Computed values

In experiments on unstrained Ta2O5 (Amm2), the band gap is 4.0 eV (powder, diffuse reflectance). PBE0 gives orthorhombic Ta<sub>2</sub>O<sub>5</sub> (space group Pmmn) (at the lattice parameters of V<sub>2</sub>O<sub>5</sub>) a theoretical smallest direct gap of 5.045 eV.

HSE06@PBE gives trigonal CsRbHfF<sub>6</sub> (space group P3m1) (under uniaxial strain of +3% in the [11-20] direction) a theoretical smallest direct gap of 9.146 eV.

In experiments on unstrained PbSe (rocksalt, Fm-3m), the smallest direct gap is 0.29 eV (300 K, direct). GW (G0W0@PBE) predicts that rock-salt PbSe (under biaxial strain of +0.8% in the (001) plane) has a theoretical smallest direct gap of 0.811 eV.

r²SCAN predicts that orthorhombic ScTaO<sub>4</sub> (space group Cmc2<sub>1</sub>) (uniaxial strain ∥ [010]: +3%, transverse dimensions constant) has a theoretical smallest direct gap of 3.815 eV.

HSE06 gives tetragonal ordered Sc<sub>0.8</sub>In<sub>0.2</sub>N (space group I4/m) (under biaxial strain of +1% in the (001) plane) a theoretical smallest direct gap of 2.575 eV.

When unstrained LaAlO3 (R-3c) is measured, the band gap is 5.6 eV (single crystal, optical measurement). PBE gives rhombohedral LaAlO3 (space group R-3c) (-1% biaxial strain in the (0001) plane) a theoretical smallest direct gap of 3.932 eV.

Experimentally, KBe2BO3F2 (R32) has an optical gap of 9.7 eV (7 K, lowest). PBE0@PBE predicts that KBBF (KBe<sub>2</sub>BO<sub>3</sub>F<sub>2</sub>) has a theoretical smallest direct gap of 8.553 eV.

HSE06@PBE gives a sheet of Bi2Te3 a theoretical smallest direct gap of 1.819 eV.